DFT results

When SiO2 (P42/mnm) is measured, the volume is 7.77 Å³/atom (diffraction). BLYP predicts that stishovite (silica) has a V/N of 8 Å³ per atom.
As measured, LaAlO3 (Pm-3m) has a volume of 11.11 Å³/atom (diffraction). GGA-PBE predicts that cubic lanthanum aluminate has a V/N of 11 Å³ per atom.
In experiments on unstrained Na2SiO3 (Cmc21), the volume is 12.58 Å³/atom (diffraction). WC gives sodium metasilicate (Na2SiO3) (space group Cmc21) ((010) plane strained biaxially by +1%) a V/N of 13 Å³ per atom.
r²SCAN predicts that ordered Ge0.25Si0.75O2 (space group C2) ((001) plane strained biaxially by +2.4%) has a V/N of 15 Å³ per atom.
r2SCAN+D3(BJ) gives TiSnTaS6 (space group P3m1) ((0001) plane strained biaxially by +2%) a V/N of 21 Å³ per atom.
GGA-PBE predicts that Ti8CN7 (space group Cmmm) ((001) plane strained biaxially by +1%) has a V/N of 10 Å³ per atom.
In the lab, unstrained InAs (F-43m) shows a volume of 27.79 Å³/atom (diffraction). r²SCAN gives wurtzite indium arsenide (space group P63mc) ((0001) plane strained biaxially by +1%) a V/N of 29 Å³ per atom.
GGA-PBE gives K2MgHfO4 (space group C2/m) (-1% axial strain in the [001] direction) a V/N of 14 Å³ per atom.
GGA-PBE predicts that Pb3Ge2Se5 (space group R-3m) (under an applied pressure of 2 GPa) has a V/N of 26 Å³ per atom.
Measurements on unstrained TiN (Fm-3m) find a volume of 9.51 Å³/atom (diffraction). MEAM (force field) predicts that rock-salt TiN (space group Fm-3m) (+1.6% biaxial strain in the (111) plane) has a V/N of 10 Å³ per atom.
r2SCAN+D3(BJ) predicts that TaTi2SnSe8 (space group P2/m) (under an applied pressure of 2 GPa) has a V/N of 22 Å³ per atom.
When unstrained SiC (R3m) is measured, the volume is 10.33 Å³/atom (diffraction). non-SCC DFTB (tight binding) gives SiC (space group Amm2) (+2% biaxial strain in the (001) plane) a V/N of 12 Å³ per atom.
GGA-PBEsol gives K4CuCrS4 (space group I222) ((001) plane strained biaxially by -1%) a V/N of 25 Å³ per atom.
SevenNet-0 (machine-learned potential) predicts that CuInF4 (space group Cmmm) has a V/N of 15 Å³ per atom.
PBE+D3(BJ) predicts that Ti3ReS8 (space group P-6m2) has a V/N of 18 Å³ per atom.
GGA-PBEsol predicts that ordered Cd0.5Zn0.5O (space group Cm) has a V/N of 14 Å³ per atom.
Experimentally, unstrained Ba2ZnSb2 (Ibam) has a volume of 35.37 Å³/atom (200 K, diffraction). PET-MAD-S 1.6 (machine-learned potential) gives Ba2ZnSb2 (space group Ibam) ((001) plane strained biaxially by -1%) a V/N of 35 Å³ per atom.
In the lab, W2CoB2 (Immm) shows a volume of 10.26 Å³/atom (diffraction). PET-OMAD-S (machine-learned potential) predicts that W2CoB2 (space group Immm) has a V/N of 10 Å³ per atom.
EAM (force field) gives TiWAl6 (space group P4/mmm) (remark: doubtful: it relaxed to a cell whose proportions differ from the given one's by over 8%) a V/N of 17 Å³ per atom.
GGA-PBEsol predicts that Hf2Zr2WC5 (space group R-3m) ((0001) plane strained biaxially by -0.5%) has a V/N of 12 Å³ per atom.
PBE+D3 gives GeCO4 (space group P21) a V/N of 11 Å³ per atom.
In experiments on Ca3WO6 (P21/c) at ambient pressure, the volume is 12.91 Å³/atom (diffraction). GGA-PBEsol gives tricalcium tungstate (Ca3WO6) (space group R-3) (under an applied pressure of 16 GPa) a V/N of 12 Å³ per atom.
GGA-PBE predicts that MgCd2S3 (space group P63mc) (at 3 GPa) has a V/N of 24 Å³ per atom.
PET-OMat-S (machine-learned potential) predicts that Pb6SSe3Te2 (space group Pm) has a V/N of 31 Å³ per atom.
r²SCAN predicts that C2Si3 (space group C2/m) has a V/N of 12 Å³ per atom.
In the lab, MoSi2 (I4/mmm) shows a volume of 13.42 Å³/atom (diffraction). GGA-PBE gives β-molybdenum disilicide (space group P6222) a V/N of 14 Å³ per atom.
Experiment gives unstrained LaCrO3 (R-3c) a volume of 11.79 Å³/atom (diffraction). GGA-PBEsol gives lanthanum chromite (LaCrO3) (space group R-3c) (+0.75% axial strain in the [0001] direction) a V/N of 11 Å³ per atom.
When LuTaO4 (P2/c) at ambient pressure is measured, the volume is 11.92 Å³/atom (diffraction). PET-MAD-S 1.6 (machine-learned potential) predicts that lutetium tantalate (LuTaO4) (space group P-4m2) (under an applied pressure of 6 GPa) has a V/N of 11 Å³ per atom.
GGA-PBE predicts that ordered Sn0.5Ge0.5Se (space group R-3m) ((0001) plane strained biaxially by -2.4%) has a V/N of 25 Å³ per atom.
Experiment gives Hf (P63/mmc) a volume of 22.38 Å³/atom (diffraction). MACE-MPA-0 (machine-learned potential) predicts that hcp hafnium has a V/N of 22 Å³ per atom.
PET-OMat-S (machine-learned potential) predicts that Sb4Bi3Cl3 (space group C2/m) has a V/N of 34 Å³ per atom.
r²SCAN gives NbNiAl2 (space group I-4m2) (+1.5% biaxial strain in the (001) plane) a V/N of 15 Å³ per atom.